First-principles data

formula & symmetry & system & measured & theory & remark & volume per atom [Å^3/atom] \\
\hline
Nb5Cu3 & P4/mmm & - & - & GGA-PBEsol & - & 15 \\
AgTePSe & R3m & - & - & SCAN+rVV10 & - & 27 \\
titanium diselenide & Pa-3 & - & TiSe2 (P-3m1): volume = 21.80 Å³/atom (diffraction) & r²SCAN+D3(BJ) & - & 21 \\
AlLuO3 & R-3c & - & - & SevenNet-l3i5+D3(BJ) (machine-learned potential) & - & 13 \\
Ba3CaTa4Ir4 & I4mm & +1.6% uniaxial strain along [100] & - & GGA-PBEsol & - & 26 \\
AgCu3 & C2/m & +1.2% biaxial strain in the (001) plane & - & LDA & - & 12 \\
La3Ni2N6 & I4/mmm & - & - & SevenNet-l3i5 (machine-learned potential) & - & 13 \\
Pt2TeSe6 & P-31m & - & - & TM & doubtful: it relaxed to a cell whose proportions differ from the given one's by over 8% & 24 \\
β-tin selenide & Cmcm & - & SnSe (Fm-3m): volume = 27.27 Å³/atom (diffraction) & LDA & - & 25 \\
Pb3Mg2S5 & I4/mmm & - & - & HSE & - & 24 \\
Pd3SeS5 & R3 & +2% biaxial strain parallel to (0001) & - & r²SCAN+D3(BJ) & - & 18 \\
Nb2SeS & Cm & -1% biaxial strain in the (001) plane & - & r²SCAN & - & 17 \\